DFT results

AlGa2P2As (space group P3m1)
functional: PBE
bulk modulus: 73 GPa

Y4PSe3 (space group Pm-3m)
functional: PBE
bulk modulus: 82 GPa

Zn2Mg5O7 (space group R-3m)
functional: PBEsol
bulk modulus: 168 GPa

W (tungsten)
functional: LDA
bulk modulus: 347 GPa
experimental value: bulk modulus 299 GPa (single crystal, from elastic constants)

CuPt-ordered Ga2PAs (space group R3m)
functional: PBEsol
bulk modulus: 77 GPa

AgInTe2 (silver indium telluride) (space group P4/mmm)
functional: r2SCAN
bulk modulus: 56 GPa
experimental value: AgInTe2 (I-42d): bulk modulus 34.01 GPa (powder)

Ti4C3Si (space group P63/mmc)
functional: PET-MAD-S 1.6 (machine-learned potential)
bulk modulus: 191 GPa

Zn4Sb2S (space group P4/mmm)
functional: PET-MAD-S 1.6 (machine-learned potential)
bulk modulus: 61 GPa

Al7P2As5 (space group R3m)
functional: GFN1-xTB (tight binding)
bulk modulus: 68 GPa

Ga3In3N2As4 (space group Pm)
functional: MACE-MPA-0 (machine-learned potential)
bulk modulus: 66 GPa

PbZrBa2O6 (space group Fm-3m)
functional: MACE-MPA-0+D3(BJ) (machine-learned potential)
bulk modulus: 135 GPa

CaSrO2 (space group P-6m2)
functional: MACE-MPA-0 (machine-learned potential)
bulk modulus: 95 GPa

HfSiC2 (space group P63mc)
functional: SevenNet-0 (machine-learned potential)
bulk modulus: 191 GPa

ZnCdCa2O4 (space group P4/mmm)
functional: SevenNet-l3i5 (machine-learned potential)
bulk modulus: 123 GPa

Pb2SnCd2Se5 (space group R3m)
functional: PET-MAD-S 1.6 (machine-learned potential)
bulk modulus: 55 GPa

Mo3WN4 (space group P2/m)
functional: PBEsol
bulk modulus: 390 GPa

Sn4Au2NiCo (space group P2/m)
functional: PET-OMat-S (machine-learned potential)
bulk modulus: 93 GPa

W2NbGeSi5 (space group Cm)
functional: PET-OMat-S (machine-learned potential)
bulk modulus: 191 GPa

wurtzite GaAs (space group P63mc)
functional: SevenNet-l3i5+D3(BJ) (machine-learned potential)
bulk modulus: 63 GPa
experimental value: GaAs (F-43m): bulk modulus 75.3 GPa (293 K)

Cd2InAlO5 (space group P63/mmc)
functional: MACE-MPA-0 (machine-learned potential)
bulk modulus: 128 GPa

wurtzite cadmium selenide
functional: r2SCAN
bulk modulus: 52 GPa
experimental value: bulk modulus 53 GPa (wurtzite)

CuNbO3 (space group R-3c)
functional: SevenNet-0+D3(BJ) (machine-learned potential)
bulk modulus: 210 GPa

γ-germanium nitride
functional: PBE
bulk modulus: 212 GPa
experimental value: bulk modulus 322 GPa (laser ultrasonics)

Ti2KCP (space group P4mm)
functional: MACE-MPA-0 (machine-learned potential)
bulk modulus: 49 GPa

NbKS3 (space group R3m)
functional: PBEsol
bulk modulus: 56 GPa

In3P2As (space group Imm2)
functional: PBEsol
bulk modulus: 63 GPa

FeCdTe2 (space group P-4m2)
functional: MACE-MPA-0 (machine-learned potential)
bulk modulus: 41 GPa

MgZnIn4O8 (space group F-43m)
functional: SevenNet-0 (machine-learned potential)
bulk modulus: 131 GPa

Pt2GePb (space group Pmn21)
functional: PET-OMat-S (machine-learned potential)
bulk modulus: 106 GPa

Hf2CaSrO6 (space group Imm2)
functional: SevenNet-l3i5 (machine-learned potential)
bulk modulus: 159 GPa

rock-salt SnSe (space group Fm-3m)
functional: vdW-DF-cx
bulk modulus: 54 GPa
experimental value: SnSe (alpha-SnSe, GeS type, orthorhombic Pnma): bulk modulus 31.1 GPa (synchrotron powder XRD in DAC)

GaSb (gallium antimonide), on the lattice of AlSb
functional: PET-MAD-S 1.6 (machine-learned potential)
bulk modulus: 43 GPa
experimental value: unstrained GaSb (F-43m): bulk modulus 57 GPa